HSE06 predicts that monoclinic ordered SrMgZn0.5Hg1.5Si2 (Cm) (fixed Sr2Mg2ZnCu3Si4 cell) has a density of states within about 0.4 eV of the Fermi level of 0.111 states/eV per atom.
BEEF-vdW predicts that rhombohedral Sr3Lu4O9 (R3) (remark: doubtful: it includes the strain energy of another functional's geometry) has a formation energy of -3.30 eV per atom.
mTASK predicts that cubic Ba2GaVO6 (Fm-3m) has a mean electron effective mass of 1.90 electron masses.
r²SCAN gives cubic TiRuAl2 (F-43m) (+1.5% equibiaxial strain in (111)) a computed smallest direct gap of 0.556 eV.
N12 predicts that tetragonal ScAuPb5 (P4/mmm) has a density of states within about 0.2 eV of the Fermi level of 0.624 states/eV per atom.
PET-OMat-S (machine-learned potential) gives rhombohedral SrCu3 (R-3m) a shear modulus (Hill average) of 22.70 GPa, a Young's modulus (Hill average) of 59.65 GPa, an elastic constant C11 of 123.4 GPa, an elastic constant C12 of 58.10 GPa, an elastic constant C13 of 16.04 GPa and an elastic constant C33 of 79.99 GPa.
HSE06 gives Y2PdMn3Sn4 (P-4m2) (on the lattice of Y2PdMn3Ga4) a density of states within about 0.2 eV of the Fermi level of 0.348 states/eV per atom, a spin polarisation near the Fermi level of -14.38 % and a largest spin moment on one atom of 4.255 μB.
rMGGAC predicts that rhombohedral RbBrCl2 (R-3m) has a mean electron effective mass of 1.41 electron masses.
MACE-MPA-0 (machine-learned potential) predicts that orthorhombic CaB2S4 (Cccm) has a formation energy of -0.92 eV per atom.
PBE0 gives triclinic KAlSeS (P-1) (ordering with P-1 symmetry, 43% of pairs unlike) a computed band gap of 4.67 eV.
SevenNet-l3i5 (machine-learned potential) gives ScTi2Fe3 (P4/mmm) (remark: without LO-TO splitting) a highest zone-center phonon frequency of 279 cm⁻¹.
MS1 gives cubic MgAu2Ga (Fm-3m) a formation energy of -0.46 eV per atom.
PET-OMat-S (machine-learned potential) gives cubic Ca2WInO6 (Fm-3m) a volume of 13.6 Å³ per atom.
CHGNet 0.3.0 (machine-learned potential) predicts that tetragonal AgZnNbO4 (I-4) has a volume of 17.3 Å³ per atom.
GFN1-xTB (tight binding) predicts that cubic ordered GaAs0.75P0.25 (P-43m) has a Vickers hardness (empirical estimate) of 4.370 GPa, a longitudinal speed of sound in a polycrystal of 4.591 km/s, a transverse speed of sound in a polycrystal of 2.483 km/s and an elastic Debye temperature of 287.5 K.
HSE06 predicts that trigonal ordered Mg0.25Cd0.75S0.625Se0.375 (P3m1) has a computed band gap of 1.90 eV.
r²SCAN predicts that monoclinic ordered Ba0.5Sr0.5BiO3 (Cm) has a volume of 16.2 Å³ per atom.
rev-vdW-DF2 gives rhombohedral Ba2LaTaO6 (R-3) (pressurized to 6 GPa) a mean electron effective mass of 0.85 electron masses.
PET-OMat-S (machine-learned potential) gives tetragonal W2IrPtNi2 (P4mm) (fixed W2CoPtNi2 cell) an elastic constant C44 of 175.0 GPa, a Poisson's ratio (Hill average) of 0.325, a longitudinal speed of sound in a polycrystal of 5.253 km/s, a transverse speed of sound in a polycrystal of 2.678 km/s and an elastic Debye temperature of 376.8 K.
r²SCAN gives CdHgSi2P4 (I-4) (on the lattice of MgHgSi2P4) a mean electron effective mass of 0.32 electron masses.
TASK gives triclinic C7H9NO2S (P1) (remark: doubtful) a mean electron effective mass of 8.36 electron masses.
MACE-MPA-0 (machine-learned potential) gives orthorhombic Zr2Li3Ga (Fmmm) a bulk modulus of 59 GPa.
DD-r2SCANH predicts that monoclinic Cs2Ca2H2Cl3F (C2/m) has a computed band gap of 6.59 eV.
SevenNet-0 (machine-learned potential) gives rhombohedral NiCu4Al2 (R-3m) a shear modulus (Hill average) of 40.20 GPa, a Young's modulus (Hill average) of 107.9 GPa, an elastic constant C11 of 164.1 GPa, an elastic constant C12 of 86.60 GPa, an elastic constant C13 of 75.09 GPa and an elastic constant C33 of 232.4 GPa.
N12 predicts that MgAu2SiS4 (I-42m) has a computed band gap of 0.97 eV.
SevenNet-l3i5 (machine-learned potential) predicts that trigonal V2Ru (P-3m1) has a formation energy of -0.29 eV per atom.
PET-OMat-S (machine-learned potential) predicts that rhombohedral Sr4CoAg3 (R-3m) (remark: not the ground state) has a volume of 29.0 Å³ per atom.
WC gives monoclinic Mn2TiS4 (Cm) (-1.6% equibiaxial strain in (001)) a net magnetic moment of 1.23 μB per atom.
r²SCAN predicts that orthorhombic bismuth trisulfide (Pccn) (+2.4% equibiaxial strain in (001)) (remark: doubtful) has a hole mass (harmonic mean over directions) of 1.149 m_e.
HSE06 predicts that tetra-auricupride (AuCu) (-3% equibiaxial strain in (100)) has a density of states within about 0.2 eV of the Fermi level of 0.209 states/eV per atom, a mean Fermi velocity of 13.18 10⁵ m/s and a mean in-plane stress, positive in tension of -4.516 GPa.
MACE-MPA-0 (machine-learned potential) predicts that orthorhombic lanthanum orthoferrite (Imma) has a volume of 12.6 Å³ per atom. Experimentally, LaFeO3 (Pnma) has a volume of 12.10 Å³/atom (50 K, diffraction).
MACE-MPA-0 (machine-learned potential) predicts that monoclinic TiAu6Sn (C2/m) (+2.25% equibiaxial strain in (001)) (remark: doubtful: it relaxed to a cell whose proportions differ from the given one's by over 8%) has a volume of 18.6 Å³ per atom.